{"compound": "Heusler MnNi2Sb", "space_group": "Fm-3m", "system": "(110) surface, 6.3 Å film", "method": "r²SCAN", "average DOS within approximately ±0.2 eV of the Fermi level [states/eV per atom]": 0.680, "spin polarization P close to the Fermi level [%]": -18.53, "largest local magnetic moment (spin contribution) [μB]": 4.068}
{"compound": "Ba2CdAs2", "space_group": "Cmc21", "system": "(100) surface, 9.1 Å film", "method": "WC", "remark": "doubtful: it includes the strain energy of another functional's geometry", "surface energy per unit area [J/m²]": 0.79}
{"compound": "Si2CGe(11-20)", "space_group": "P3m1", "system": "8.7 Å film", "method": "r²SCAN", "ionization energy [eV]": 4.58}
{"compound": "TiCoGe2Si2", "space_group": "R3m", "system": "neutral cobalt antisite on the titanium site (CoTi), 24-atom cell, from the pure elements", "method": "RPBE", "remark": "doubtful: it includes the strain energy of another functional's geometry", "defect formation enthalpy ΔH_f [eV]": 1.61}
{"compound": "GaPO4(100)", "space_group": "I-4", "system": "4.9 Å film", "method": "GGA-PBEsol", "ionization energy [eV]": 8.23}
{"compound": "ZrTi2FeNi2", "space_group": "P21/m", "method": "GGA-PBEsol", "shortest nearest-neighbor distance [angstrom]": 2.456}
{"compound": "In3P2As", "space_group": "P3m1", "system": "(11-20) surface, 4.2 Å film", "method": "LDA", "remark": "doubtful: it includes the strain energy of another functional's geometry", "surface energy per unit area [J/m²]": 0.60}
{"compound": "2H epsilon-GaSe", "observed": "GaSe (phase not stated): electron mass = 0.3 m_e (along c, direct-gap conduction band minimum)", "method": "PBE+D3(BJ)", "electron effective mass m* [m0]": 0.11}
{"compound": "BaIn4Si3", "space_group": "P4/mmm", "system": "neutral indium-site vacancy (VIn), 32-atom cell", "method": "LDA", "average DOS within approximately ±0.4 eV of the Fermi level [states/eV per atom]": 0.497}
{"compound": "Ge3Si2C", "space_group": "P3m1", "method": "r²SCAN", "average DOS within approximately ±0.4 eV of the Fermi level [states/eV per atom]": 0.079}
{"compound": "ordered Sn0.2Si0.8C", "space_group": "R3m", "system": "substitutional nitrogen on the carbon site (NC) (site 3 of 5), 1 in 20", "method": "LDA", "substitutional energy [eV]": -0.41}
{"compound": "ordered Al4Sb1.5As1.5Bi", "space_group": "Fmm2", "method": "mBJ", "directionally averaged hole effective mass (harmonic mean) [m0]": 0.206}
{"compound": "rock salt SnTe", "observed": "volume = 31.11 Å³/atom (diffraction)", "method": "PET-MAD-S 1.6 (machine-learned potential)", "volume [Å³/atom]": 32.6}
{"compound": "SnSi2Ge3", "space_group": "P3m1", "system": "substitutional vanadium on the tin site, 1 in 4", "method": "PET-OMat-S (machine-learned potential)", "substitutional energy [eV]": 1.33}
{"compound": "In2GaAlN4", "space_group": "Pm", "method": "GGA-PBE", "volume [Å³/atom]": 13.4}
{"compound": "CdS", "space_group": "P63mc", "system": "(10-10) surface, 7.3 Å film", "observed": "bulk CdS (phase not stated): band gap = 2.42 eV (direct, bulk)", "method": "HSE", "computed electronic band gap [eV]": 2.35}
{"compound": "HfZr2SeS5", "system": "atomically thin sheet", "method": "HSE", "remark": "doubtful: it includes the strain energy of another functional's geometry", "alloy formation energy referenced to the corresponding Hf3SeS5 and Zr3SeS5 sheets [meV per atom]": 0.411}
{"compound": "Pb2SeS", "space_group": "P4/mmm", "method": "PET-OMat-S (machine-learned potential)", "volume [Å³/atom]": 28.6}
{"compound": "Cu3Zn(11-20)", "space_group": "R-3m", "system": "7.6 Å film", "method": "WC", "remark": "doubtful: it includes the strain energy of another functional's geometry", "surface energy per unit area [J/m²]": 1.63}
{"compound": "Ru3Ga", "space_group": "P63/mmc", "system": "Al substituting for Ga, 1 in 6", "method": "GGA-PBE", "substitutional energy [eV]": -0.67}
{"compound": "HInO2(110)", "space_group": "Pmn21", "system": "13.6 Å film", "method": "LDA", "ionization energy [eV]": 6.94}
{"compound": "Be2GaTi3", "space_group": "P-3m1", "method": "GGA-PBEsol", "average DOS within approximately ±0.2 eV of the Fermi level [states/eV per atom]": 0.759}
{"compound": "KF(001)", "space_group": "Fm-3m", "system": "21.3 Å film", "observed": "KF (Fm-3m): ionisation energy = 10.44 eV (photoelectric threshold)", "method": "r²SCAN", "ionization energy [eV]": 6.38}
{"compound": "SnSi2", "space_group": "Imm2", "system": "(010) surface, 12.3 Å film, hydrogen-capped", "method": "r²SCAN", "computed E_g (direct) [eV]": 0.795}